First-principles data

Crystal, Space group, System, Theory, Remark, Calculated band gap [eV], lab value
Ni₃Sn₂Bi₂ intermetallic, "Cm, #8", under uniaxial strain of +2% in the [100] direction, optB86b-vdW, -, 0.00, -
ZrSi2O6, C222, +1.2% biaxial strain in the (001) plane, HSE06@PBE, -, 6.77, -
Hf2SSe3, P3m1, -, rev-vdW-DF2, -, 0.46, "Hf2SSe3 (alloy, P-3m1): band gap = 1.35 eV (300 K, optical absorption edge)"
InPS4, I-4, -, LDA, -, 2.17, band gap = 3.44 eV
Ge₂LaO₈Ta, "I-4m2, #119", constrained to the LaSi₂TaO₈ lattice, B3LYP, -, 5.38, -
CO₈SiSn₂, "C2, #5", -, HSE06@PBE, -, 4.20, -
YF₃ (yttrium fluoride), "Pm-3m, #221", relaxed from the R32 structure, HSE06, -, 9.27, -
LaCoAl₂ intermetallic, "Cmmm, #65", -, PBEsol, -, 0.00, -
Cd₄S₃Se, "Amm2, #38", under uniaxial strain of +3% in the [010] direction, r2SCAN, -, 1.18, -
Al₅InN₆ (aluminum indium nitride), "P31m, #157", -1.5% isotropic strain within the (0001) plane, HSE06, -, 4.26, -
MoSeTe, "P-3m1, #164", +1% isotropic strain within the (0001) plane, HSE06@PBE, -, 0.75, -
PtS₂Se₂Sn, "P2/m, #10", -, PBE+D3(BJ), -, 0.28, -
SrAg₂ZrSn₂ intermetallic, "R3m, #160", +0.8% isotropic strain within the (0001) plane, PBEsol, -, 0.00, -
NbV intermetallic, "Pm-3m, #221", constrained to the NbW lattice, PBE, -, 0.00, -
AsBiGaIn, "P3m1, #156", -, PBE, -, 0.00, -
PbSi5C6, P3m1, -, r2SCAN, -, 0.54, -
LaYAl₂O₆ (lanthanum yttrium aluminum oxide), "R32, #155", +2.4% isotropic strain within the (0001) plane, r2SCAN, -, 5.02, -
InWO₃ (indium tungsten oxide), "Pm-3m, #221", relaxed from Pm-3m, PBEsol, -, 0.00, -
CHfSiTa, "R3m, #160", under 10 GPa pressure, PBEsol, -, 0.00, -
MoS₇SeW₃, "P3m1, #156", under uniaxial strain of -1% in the [1-100] direction, PBE+D3(BJ), -, 0.70, -
β-NaFeO2-type MgN₂Si, -, applied [001]–[010] shear of +3.6%, PBE+D3(BJ), -, 4.06, "unstrained MgN2Si (wurtzite-type superstructure, orthorhombic, Pna21): band gap = 5.6 eV (powder, X-ray absorption and emission spectroscopy)"
Cu2GaAlO4, P-3m1, "+1% uniaxial strain along [11-20], other dimensions held", PBE0, -, 3.58, "unstrained CuAl0.5Ga0.5O2 (alloy, R-3m): band gap = 2.84 eV (optical absorption)"
Mg₂Cd₂HgSe₅ (magnesium cadmium mercury selenide), "P3m1, #156", -, HSE06@PBE, -, 0.99, -
Ti5RuAl10, P4mm, -, WC, -, 0.00, -
HfRu2NiSi4, Pm, +1% uniaxial strain along [001], WC, -, 0.00, -
BiGeInTe₄, -, "nanosheet, under an in-plane biaxial strain of -0.5%", GLLB-SC, "doubtful: the k-points may have missed a band edge, or a crossing of bands", 0.84, -
SiC2, P-3m1, +1% biaxial strain in the (0001) plane, PBE, -, 0.29, -
ScYO₃ (scandium yttrium oxide), "R3c, #161", under uniaxial strain of -1.5% in the [0001] direction, PBE0, -, 6.82, "ScYO3 (phase not stated): band gap = 5.8 eV (film, co-sputtered on Ge)"
Ga2AlN3, P3m1, P3m1 order with 17% unlike pairs, HSEsol, -, 3.65, "Ga2AlN3 (alloy, P63mc): band gap = 4.09 eV (film, photoluminescence peak)"
As₂CdGe, "Aem2, #39", +1.6% isotropic strain within the (100) plane, HSE06, -, 0.00, unstrained As2CdGe (I-42d): band gap = 0.53 eV
GeSeSnTe, "Pm, #6", under uniaxial strain of +0.8% in the [010] direction, HSE06@PBE, -, 0.65, -
SrP₂ (strontium phosphide), "I4/mmm, #139", -, LDA, -, 0.00, SrP2 (P21/c): band gap = 1.3 eV (UV-vis spectroscopy)